Within PBEsol, Sc6TaNbO2 (Fm-3m) (remark: without LO-TO splitting) is found to have a top zone-centre optical mode of 421 cm^-1.
ordered Mg0.25Hg0.75S (#121) was studied in r2SCAN (remark: without LO-TO splitting), where its top zone-centre optical mode equals 337 cm^-1.
Ti2Ge5C7 (#160) (-1.2% (0001) biaxial strain) was studied in PBEsol (remark: without LO-TO splitting), where its top zone-centre optical mode equals 770 cm^-1.
TaNi2P2 (#164) was studied in PBEsol (remark: without LO-TO splitting), where its top zone-centre optical mode equals 420 cm^-1.
Ti3Ir2Pt (#123) (+1.2% (001) biaxial strain) was studied in PBEsol (remark: without LO-TO splitting), where its top zone-centre optical mode equals 301 cm^-1.
Li4OBr2 (#139) was studied in PBEsol (remark: without LO-TO splitting), where its top zone-centre optical mode equals 525 cm^-1.
ordered W0.5Mo0.5Ru (#47) was studied in optB88-vdW (remark: without LO-TO splitting), where its top zone-centre optical mode equals 215 cm^-1.
Ag2GeTe2Se (#36) (in the unit cell of Ag2GeTe2S) was studied in r2SCAN (remark: without LO-TO splitting), where its top zone-centre optical mode equals 253 cm^-1.
Within r2SCAN, KScTe2 (P63/mmc) (on the lattice of RbScTe2) (remark: without LO-TO splitting) is found to have a top zone-centre optical mode of 242 cm^-1.
Within PET-OMAD-S (machine-learned potential), Ba2ZnWO6 (Fm-3m) (+2.4% biaxial strain in the (110) plane) (remark: without LO-TO splitting) is found to have a top zone-centre optical mode of 779 cm^-1. Experiment gives unstrained Ba2ZnWO6 (Fm-3m) a highest zone-centre phonon of 822 cm⁻¹ (powder, Raman).
Within r2SCAN+D3(BJ), vulcanite copper monotelluride (#59) (+1.5% (001) biaxial strain) (remark: without LO-TO splitting) is found to have a top zone-centre optical mode of 199 cm^-1.
LiTaTe2 (#194) was studied in LDA (remark: without LO-TO splitting), where its top zone-centre optical mode equals 364 cm^-1.
Within PBEsol, Sr2Ru2NiIrAs4 (C222) (-3.6% biaxial strain in the (010) plane, other dimensions held) (remark: without LO-TO splitting) is found to have a top zone-centre optical mode of 312 cm^-1.
BaCaCdSb2 (#36) was studied in PET-MAD-S 1.6 (machine-learned potential) (remark: without LO-TO splitting), where its top zone-centre optical mode equals 219 cm^-1.
Within PET-OMat-S (machine-learned potential), Mg2Zn5S7 (R3m) (remark: without LO-TO splitting) is found to have a top zone-centre optical mode of 389 cm^-1.
Within r2SCAN, MgAuZn2Se4 (#121) (remark: without LO-TO splitting) is found to have a top zone-centre optical mode of 290 cm^-1.
Within HSE06, Al3Y (#221) (in the unit cell of Mg3Y) (remark: without LO-TO splitting) is found to have a top zone-centre optical mode of 174 cm^-1.
Within r2SCAN+D3(BJ), GaBr2I (#12) (remark: without LO-TO splitting) is found to have a top zone-centre optical mode of 312 cm^-1.
Within r2SCAN, Ca2PbS3 (#164) (remark: without LO-TO splitting) is found to have a top zone-centre optical mode of 305 cm^-1.
Zr3Rh2PdAl3 (P-62m) was studied in SevenNet-l3i5 (machine-learned potential) (remark: without LO-TO splitting), where its top zone-centre optical mode equals 300 cm^-1.
Within PBEsol, ZrPt2In (Fm-3m) (remark: without LO-TO splitting) is found to have a top zone-centre optical mode of 165 cm^-1.
In3GaBi4 (P-4m2) was studied in r2SCAN (remark: without LO-TO splitting), where its top zone-centre optical mode equals 177 cm^-1.
BaSrAgBi (#216) (+1.5% (111) biaxial strain) was studied in r2SCAN (remark: without LO-TO splitting), where its top zone-centre optical mode equals 98 cm^-1.
In4AlAs3Sb2 (R3m) (-1.5% biaxial strain in the (0001) plane) was studied in MACE-MPA-0 (machine-learned potential) (remark: without LO-TO splitting), where its top zone-centre optical mode equals 280 cm^-1.
Rh2Ni2Mg3In (Fmmm) (-1.5% biaxial strain in the (100) plane) was studied in r2SCAN (remark: without LO-TO splitting), where its top zone-centre optical mode equals 355 cm^-1.
AgCu6Ge (P-6m2) was studied in PBEsol (remark: without LO-TO splitting), where its top zone-centre optical mode equals 243 cm^-1.
Within LDA, RbKZrF6 (#149) (remark: doubtful: it relaxed to a cell whose proportions differ from the given one's by over 8%; without LO-TO splitting) is found to have a top zone-centre optical mode of 585 cm^-1.
rhombohedral graphite (C) (R-3m) (+2% uniaxial strain along [11-20]) was studied in GFN1-xTB (tight binding) (remark: without LO-TO splitting), where its top zone-centre optical mode equals 1468 cm^-1. In the lab, unstrained C (diamond, Fd-3m) shows a highest zone-centre phonon of 1332 cm⁻¹ (single crystal, T2g, Raman).
Within PBEsol, Cu2ZnSnS4 (CZTS) (#82) (+2.4% (001) biaxial strain) (remark: without LO-TO splitting) is found to have a top zone-centre optical mode of 328 cm^-1. Experiment gives unstrained Cu2ZnSnS4 (I-4) a highest zone-centre phonon of 352 cm⁻¹ (single crystal, polarised Raman scattering).
Within PET-OMat-S+D3(BJ) (machine-learned potential), Lu2S2BrI (Pmm2) (remark: without LO-TO splitting) is found to have a top zone-centre optical mode of 321 cm^-1.
Within r2SCAN, Mg3ZnSn2O8 (#166) (remark: without LO-TO splitting) is found to have a top zone-centre optical mode of 721 cm^-1.
AgGa3As2Se2 (#115) (+2.4% (110) biaxial strain) was studied in PBEsol (remark: without LO-TO splitting), where its top zone-centre optical mode equals 265 cm^-1.